Simulation summary

DFT (r2SCAN) gives KAlSeTe (P2221) an orientationally averaged effective hole mass (harmonic average) of 0.591 m_0 and an E − E(I212121 ordering) of -5.535 meV per atom. DFT (r2SCAN) predicts that AgTeS2 (Pmn2_1) (at 2 GPa) has a computed VBM–CBM gap of 0.00 eV. hybrid DFT (HSE06) predicts that Ti3Ru2Ga3 (P-62m) has a computed VBM–CBM gap of 0.00 eV. PBEsol+DMFT gives scandium zirconium manganese antimonide (Sc3Zr3MnSb2) (P-62m) a largest local d moment surviving at long times in the paramagnet of 0.659 μB, a largest instantaneous d-shell magnetic moment of 2.084 μB and a quasiparticle mass enhancement of 1.137. When GaTe0.5Se0.5 (alloy, monoclinic, C2/m) is measured, the band gap is 1.8 eV (nanostructure, photoluminescence). SOGGA11-X gives Ga2TeSe (P6_3mc) a computed smallest direct gap of 2.836 eV. r²SCAN+D3(BJ) gives C3H9ISn (P2_1/m) (remark: doubtful) a conduction-band effective mass of 0.84 m_0. DFT (r2SCAN) predicts that intermetallic TaIr3Al2 (P4/mmm) (at 10 GPa) has a relative volume variation of -3.394 %. mTASK gives Mg6GeO8 (Fm-3m) (+1.6% biaxial strain in the (001) plane) (remark: doubtful) an orientationally averaged effective hole mass (harmonic average) of 1.482 m_0. hybrid DFT (HSE06) predicts that beryllium zinc mercury telluride (BeZnHg3Te5) (Pm) (-3% biaxial strain in the (001) plane) has a cell volume per atom of 30.1 A^3/atom. HSE03 gives C26H12Br4GaS14 (P2_1/m) (+0.8% biaxial strain in the (001) plane) a computed VBM–CBM gap of 0.00 eV. r²SCAN+SOC gives Zr4BN3 (Pm-3m) (at 2 GPa) a cell volume per atom of 12.5 A^3/atom. DFT-PBEsol predicts that zinc zirconate (Pnma) has an incompressibility of 186 GPa. When unstrained YCuO2 (phase not stated) is measured, the optical gap is 3.5 eV. evGW0@r²SCAN gives hexagonal delafossite YCuO2 (-2.4% biaxial strain in the (10-10) plane) a computed VBM–CBM gap of 3.73 eV. AM05 predicts that Fe2As2O7 (P21/c) has a D(E) averaged from about 0.4 eV below to about 0.4 eV above E_F of 0.482 states/eV per atom, a spin polarization P close to the Fermi level of -96.95 % and a largest local magnetic moment (spin contribution) of 3.612 μB. HISS predicts that Pt4GeTe5 (R-3m) (-1.2% biaxial strain in the (11-20) plane) has a D(E) averaged from about 0.2 eV below to about 0.2 eV above E_F of 0.386 states/eV per atom. hybrid DFT (HSE06) gives Cs2MnI6 (Fm-3m) a magnetization M of 0.33 μB/atom.